Calculated properties

Calculations on Tl2CeO2F2 in I4/mmm with HSE06 yield a calculated band gap Eg of 3.61 eV. With HSE06, we obtain for cubic DyNiSb in No. 216 (remark: 4f levels left out) a calculated band gap Eg of 0.45 eV. In experiments on DyNiSb (F-43m), the band gap is 0.13 eV (quoted experiment). Calculations on tetragonal Ni15PdZn4 in No. 123 with r2SCAN yield a calculated band gap Eg of 0.00 eV. With HSE06, we obtain for monoclinic Cl6CrKY in No. 15 a calculated band gap Eg of 3.30 eV. Calculations on cubic K2O6PuY in No. 225 with r2SCAN+U yield a calculated band gap Eg of 2.20 eV. With HSE06, we obtain for Cr8N in P42/mnm a calculated band gap Eg of 0.00 eV. With HSE06, we obtain for monoclinic Ga4HgMnSe8 in No. 5 a calculated band gap Eg of 2.16 eV. With HSE06, we obtain for monoclinic Ag2F8PbTi in No. 10 a calculated band gap Eg of 3.52 eV. With HSE06, we obtain for triclinic O14Pu3Rb2Te2 in No. 2 a calculated band gap Eg of 2.86 eV. Calculations on tetragonal BeH5Rb3 in No. 140 with HSE06 yield a calculated band gap Eg of 4.46 eV. Calculations on tetragonal CaO4Pt2 in No. 131 with HSE06 yield a calculated band gap Eg of 0.00 eV. Calculations on monoclinic CuHLiO5S in No. 11 with HSE06 yield a calculated band gap Eg of 4.10 eV. Calculations on orthorhombic CaGaSb in No. 63 with r2SCAN+rVV10 yield a calculated band gap Eg of 0.00 eV. With HSE06, we obtain for rhombohedral AcInTe2 in No. 166 a calculated band gap Eg of 1.01 eV. Calculations on triclinic MgSi in No. 2 with HSE06 yield a calculated band gap Eg of 0.00 eV. Calculations on rhombohedral MnNa4S8Y3 in No. 166 with r2SCAN yield a calculated band gap Eg of 0.00 eV. Calculations on monoclinic SbSeV in No. 12 with HSE06 yield a calculated band gap Eg of 0.00 eV. Calculations on trigonal AlO8RbS2 in No. 164 with HSE06 yield a calculated band gap Eg of 7.68 eV. Calculations on orthorhombic B2EuH8 in No. 43 with HSE06 yield a calculated band gap Eg of 2.92 eV. With HSE06, we obtain for monoclinic C20H30F6FeP in No. 12 a calculated band gap Eg of 3.26 eV. Calculations on trigonal Br6KSrTb in No. 163 with HSE06 (remark: 4f levels left out) yield a calculated band gap Eg of 5.65 eV. Calculations on tetragonal AuPt3Zn2 in No. 123 with r2SCAN yield a calculated band gap Eg of 0.00 eV. Calculations on triclinic C15H12AgN3O3S in No. 2 with HSE06 yield a calculated band gap Eg of 3.38 eV. With r2SCAN, we obtain for SrNiPtGe2 in I-4m2 a calculated band gap Eg of 0.00 eV. With HSE06, we obtain for WFeSi in Pnma a calculated band gap Eg of 0.00 eV. Calculations on YTaO4 in Cmc21 with HSE06 yield a calculated band gap Eg of 5.17 eV. As measured, YTaO4 (phase not stated) has an optical gap of 5.1 eV (absorbance spectrum). With r2SCAN, we obtain for tetragonal CrTa5W4 in No. 123 a calculated band gap Eg of 0.00 eV. With HSE06, we obtain for cubic CaF6Fr2Na in No. 225 a calculated band gap Eg of 0.00 eV. With r2SCAN, we obtain for hexagonal Ba2Mg12Si7 in No. 174 a calculated band gap Eg of 0.07 eV. Calculations on K2NiF4-type La2NiO4 with HSE06 yield a calculated band gap Eg of 2.62 eV. Experimentally, it has a band gap of 4.0 eV (K2NiF4 type). With r2SCAN, we obtain for ScHfAl in P63/mmc a calculated band gap Eg of 0.00 eV. With HSE06, we obtain for orthorhombic CsF6GaMn in No. 74 a calculated band gap Eg of 4.63 eV.